DFT results

Formula, Space group, Case, experimental value, Method, Remark, Result
hexagonal titanium aluminide (TiAl), "P6̄m2, no. 187", "(112̄0) facet, film 5.7 angstroms in thickness", -, DFT-PBEsol, -, E_vac − EF 3.54 eV
cubic magnesium oxide (MgO), "Pm3̄n, no. 223", -, MgO (Fm-3m): formation enthalpy -601.6 kJ/mol, SevenNet-l3i5 (machine-learned potential), -, formation energy from the elements -2.57 eV atom⁻¹
cubic indium nitride (InN), "F4̄3m, no. 216", -, -, r2SCAN+D4, -, theoretical highest occupied to lowest unoccupied eigenvalue gap 0.000 eV
CrFe2, Fmmm, "(001) surface, 11.8 Å film", -, DFT-PBEsol, not the ground state, "near-Fermi-level density of states (DOS, window half-width ≈ 0.2 eV) 1.150 states/eV per atom; spin polarisation near the Fermi level 12.39 %; largest on-site spin moment 1.992 μ_B"
trigonal HfTiS₂Se₂, "P3m1, no. 156", "P_Se (next to 3 Hf), 1 of 8 replaced", -, DFT-HSE06, doubtful, cell spin magnetic moment 0.001 μ_B; largest on-site spin moment 0.000 μ_B
monoclinic Hf₂TiSe₆, "C2/m, no. 12", "free-standing 2D crystal, 1-layer-thick film", -, DFT (LDA), -, conduction band minimum below the vacuum level 5.49 eV
orthorhombic ordered Zr₀.₅Ti₀.₅Si, "Pmn2₁, no. 31", -, -, PET-OMAD-S (machine-learned potential), -, volume per atom 15.9 Å3/atom
InGa3Al2P6, P3m1, -, -, DFT-PBE, -, bulk modulus 75 GPa
tetragonal Th₂SiGeO₈, "I4̄m2, no. 119", "B_Ge, 1 of 4 replaced", -, DFT-r2SCAN, -, lattice constant a 7.178 angstrom; unit-cell edge length c 6.366 angstrom; average of the 4 shortest interatomic distances from the doping site 1.489 angstrom; ΔV_atom/V_atom -1.993 %
hexagonal TiMoGe₂, "P6̄m2, no. 187", -, -, DFT-r2SCAN, doubtful: it includes the strain energy of another functional's geometry, formation energy from the elements -0.21 eV atom⁻¹
InGa2Al2Sb2As3, Cm, -, -, DFT (LDA), -, electron effective mass 0.04 m0
Al2PAs, R3m, "(11-20) surface, 7.9 Å film", -, revPBE, doubtful: it includes the strain energy of another functional's geometry, surface energy 0.68 J m⁻²
1T-PtSe2, P-3m1, -, -, rev-vdW-DF2, -, formation energy from the elements -0.37 eV atom⁻¹
monoclinic Pb₂Bi₂Te₅(010) surface, "Cm, no. 8", film 12.7 angstroms in thickness, -, DFT-PBEsol, -, ionization potential 4.82 eV
monoclinic vanadium tetrafluoride (VF₄), "P2₁/c, no. 14", "free-standing 2D crystal, layer count 2", -, r2SCAN+D3(BJ), -, conduction band minimum below the vacuum level 7.13 eV
monoclinic ordered Zr₀.₅Ti₀.₅S₂, "P2₁/m, no. 11", "V_Zr⁰, 24-site supercell, all Δμ = 0 relative to the elemental phases", -, DFT (LDA), doubtful: it includes the strain energy of another functional's geometry, E_form 6.69 eV
trigonal YScAlN₃, "P3m1, no. 156", -, -, DFT-PBEsol, -, formation energy from the elements -1.63 eV atom⁻¹
MnFe2Ni3, P2/m, "(001) surface, 18.2 Å film", -, DFT-PBEsol, -, "near-Fermi-level density of states (DOS, window half-width ≈ 0.2 eV) 1.056 states/eV per atom; spin polarisation near the Fermi level -0.13 %; largest on-site spin moment 2.819 μ_B"
monoclinic NaLiTi₂O₄, "C2/m, no. 12", -, -, MACE-MPA-0 (machine-learned potential), -, bulk modulus 132 GPa
W₂MoS₄Se₂, -, "P_Se (next to 2 Mo and 1 W) in a sheet, 1 of 6 replaced", -, DFT-PBEsol, -, substitution energy E_sub 1.53 eV
tetragonal ScAg₂(110) surface, "I4/mmm, no. 139", film 5.0 angstroms in thickness, -, DFT-PBE, -, surface energy 1.02 J m⁻²
skippenite (Bi₂Se₂Te), -, "free-standing 2D crystal, 1-layer-thick film", "bulk Bi2Se2Te (alloy, R-3m): band gap 0.25 eV (ARPES at 10-80 K)", PBE0@PBE, -, theoretical electronic band gap 2.30 eV
rhombohedral Mg₄CoO₅, "R3̄m, no. 166", "N_O (site 1 of 3), x_N = 20%", -, DFT-PBEsol, -, lattice constant a 2.937 angstrom; unit-cell edge length c 36.03 angstrom; average of the 6 shortest interatomic distances from the doping site 2.048 angstrom; ΔV_atom/V_atom -3.018 %
monoclinic ScTaPb₂Ge₂, "C2, no. 5", -, -, PET-OMAD-S (machine-learned potential), -, maximum zone-centre vibrational frequency of the computational cell 254.8 cm^-1
orthorhombic TiNiGe(001) surface, "Pnma, no. 62", film 10.6 angstroms in thickness, -, vdW-DF-C09, -, E_vac − EF 3.74 eV
Pt2Mo-type VNi₂(001) surface, -, film 15.0 angstroms in thickness, -, DFT-r2SCAN, -, "near-Fermi-level density of states (DOS, window half-width ≈ 0.2 eV) 1.056 states/eV per atom"
hexagonal lithium iodide (LiI), "P6₃mc, no. 186", "(101̄0) facet, film 11.9 angstroms in thickness", LiI (Fm-3m): ionisation energy 7.3 eV (photoemission threshold), PBE+D3(BJ), -, ionization potential 6.53 eV
hcp Y, P63/mmc, "(11-20) surface, 7.2 Å film", -, DFT-PBE, -, "near-Fermi-level density of states (DOS, window half-width ≈ 0.2 eV) 1.779 states/eV per atom"
SnPtS2Se2, P2/m, -, -, PBE+D3(BJ), -, lattice constant a 5.398 angstrom; lattice parameter b 3.735 angstrom; unit-cell edge length c 6.401 angstrom; crystallographic density Dx 6.896 g/cc; mean distance to the closest neighbouring atom 2.480 angstrom; β angle of the conventional unit cell 91.08 deg
trigonal HfMoN₂, "P3, no. 143", -, -, DFT-PBEsol, -, "near-Fermi-level density of states (DOS, window half-width ≈ 0.4 eV) 0.193 states/eV per atom"
CdMgO2, P3m1, "Sb substituting for Mg, 1 in 9", -, DFT-PBE, -, lattice constant a 3.481 angstrom; unit-cell edge length c 5.679 angstrom; average of the 4 shortest interatomic distances from the doping site 2.154 angstrom; ΔV_atom/V_atom 2.432 %
VSSe, P63mc, "sheet, 2 layers", -, DFT (LDA), doubtful, E_vac − EF 5.57 eV